DFT results

According to M05-2X, ordered Sr₀.₅Ca₀.₅LiP [P-3m1, #164] has a computed band gap E_g of 4.0 eV. At the r²SCAN level, chalcopyrite copper indium sulfide [I-42d, #122] shows a mean atomic volume of 21 Å³/atom. Experimentally, CuInS2 (I-42d) has a volume of 21.04 Å³/atom (diffraction). According to r²SCAN, cubic tin dioxide [Pa-3, #205] (uniaxially strained by +0.5% along [111]) has a mean atomic volume of 11 Å³/atom. Measurements on unstrained SnO2 (P42/mnm) find a volume of 11.92 Å³/atom (diffraction). At the MACE-MPA-0 (machine-learned potential) level, the hafnium titanium oxide Hf₂Ti₂O [P-3m1, #164] shows a lowest ω_opt(Γ) (< 0 if imaginary) of 60.33 1/cm. At the PET-OMat-S (machine-learned potential) level, intermetallic Ag₃CuIn₂ [Pm, #6] shows a mean atomic volume of 19 Å³/atom. According to PBEsol, the tantalum vanadium germanide TaVGe [P4/nmm, #129] has a mean density of states in a window of roughly ±0.4 eV centred on E_F of 0.588 states/eV per atom. According to r2SCAN+SOC, the strontium mercury magnesium phosphide Sr₃Hg₂Mg₂P₄ [P-3m1, #164] has a mean atomic volume of 25 Å³/atom. At the PBEsol level, Na₆K₃As₂P [Immm, #71] (remark: doubtful) shows an average high-frequency dielectric constant of 7.880 and a zero-frequency electronic refractive index (directional average) of 2.807.